First-principles data

* Ta₄CoP (space group I422, tetragonal): optB88-vdW average volume per atom 16 Å³ per atom
* Sr2PdAgN (space group P4/mmm): DFT (PBEsol) average volume per atom 22 Å³ per atom
* Fr₂NaBiH₂F₄ (space group I4/mmm, tetragonal): r2SCAN+D3(BJ) average volume per atom 20 Å³ per atom
* ScGaAlN₃ (space group I4mm, tetragonal), uniaxial strain ε = +0.8% along [001]: vdW-DF-C09 average volume per atom 10 Å³ per atom
* ScCoPtAg (space group Pmmm, orthorhombic): PET-OMat-S (machine-learned potential) average volume per atom 16 Å³ per atom
* LiZrIrGe (space group F-43m): DFT (PBEsol) average volume per atom 15 Å³ per atom
* BaPtZn (space group P-6m2): DFT-LDA average volume per atom 24 Å³ per atom
* Ga₂Al₂N₃As (space group Cm, monoclinic): r2SCAN meta-GGA average volume per atom 14 Å³ per atom
* rutile (TiO₂), under 2.5 GPa: BLYP average volume per atom 11 Å³ per atom; vs observed: TiO2 (P42/mnm) at ambient pressure: volume = 10.40 Å³/atom (diffraction)
* CaCO₃ (space group R32, rhombohedral): DFT-LDA average volume per atom 12 Å³ per atom; vs observed: CaCO3 (R-3c): volume = 12.14 Å³/atom (diffraction)
* Hf4PbSiAs6 (space group I-42m): r2SCAN meta-GGA average volume per atom 20 Å³ per atom
* FeRuIr6 (space group Cmmm): HISS (remark: not the ground state; doubtful) average volume per atom 14 Å³ per atom
* Pd2P (space group Fm-3m): r2SCAN+rVV10 average volume per atom 15 Å³ per atom
* Ni₅AuSn₆ (space group R-3, rhombohedral), biaxially strained by -1.5% in the (0001) plane: r2SCAN meta-GGA average volume per atom 18 Å³ per atom
* RbFeIrAs₂ (space group I-4m2, tetragonal): r2SCAN meta-GGA average volume per atom 22 Å³ per atom
* B1 CaTe: OFR2 average volume per atom 31 Å³ per atom; vs observed: volume = 31.93 Å³/atom (diffraction)
* CdZn₅S₆ (space group P-4m2, tetragonal): Stillinger-Weber (force field) average volume per atom 21 Å³ per atom
* cubic antiperovskite Ca3GeO (space group Pm-3m): MACE-MPA-0 (machine-learned potential) average volume per atom 22 Å³ per atom; vs observed: volume = 21.14 Å³/atom (diffraction)
* GeP₂ (space group Pa-3, cubic), under 4 GPa: MACE-MPA-0 (machine-learned potential) average volume per atom 17 Å³ per atom
* Sc₃Sb₂ (space group R-3m, rhombohedral): MACE-MPA-0 (machine-learned potential) average volume per atom 26 Å³ per atom
* ZrSi2C3 (space group Pmm2): r2SCAN meta-GGA average volume per atom 12 Å³ per atom
* HfPdAgSi2 (space group I-4m2): optB88-vdW average volume per atom 16 Å³ per atom
* NbIrCu₄ (space group F-43m, cubic): DFT (PBEsol) average volume per atom 12 Å³ per atom
* ordered PbHf₀.₅Zr₀.₅O₃ (space group P1, triclinic), under 6 GPa: HISS average volume per atom 14 Å³ per atom
* ordered Sr₀.₂₅Ca₀.₇₅O (space group Pm-3m, cubic), biaxially strained by +3% in the (001) plane: r2SCAN meta-GGA average volume per atom 15 Å³ per atom
* ordered Cd₀.₅Zn₀.₅In₂O₄ (space group R3m, rhombohedral): r2SCAN meta-GGA average volume per atom 13 Å³ per atom
* Ag4SiGeTe6 (space group Cm): DFT (PBEsol) average volume per atom 30 Å³ per atom
* TiCrSi₄C₆ (space group Pmm2, orthorhombic): HSE06 hybrid DFT average volume per atom 11 Å³ per atom
* WCrMo (space group Fmm2, orthorhombic): HSEsol+SOC average volume per atom 14 Å³ per atom
* ordered ZnS₀.₅Se₀.₅ (space group P3m1, trigonal), biaxially strained by -0.5% in the (0001) plane: PET-OMAD-S (machine-learned potential) average volume per atom 21 Å³ per atom
* Pt₂Cu₃Al₃ (space group P-62m, hexagonal): DFT (PBEsol) average volume per atom 14 Å³ per atom
* FeZn₃Te₄ (space group P-42m, tetragonal): HISS average volume per atom 29 Å³ per atom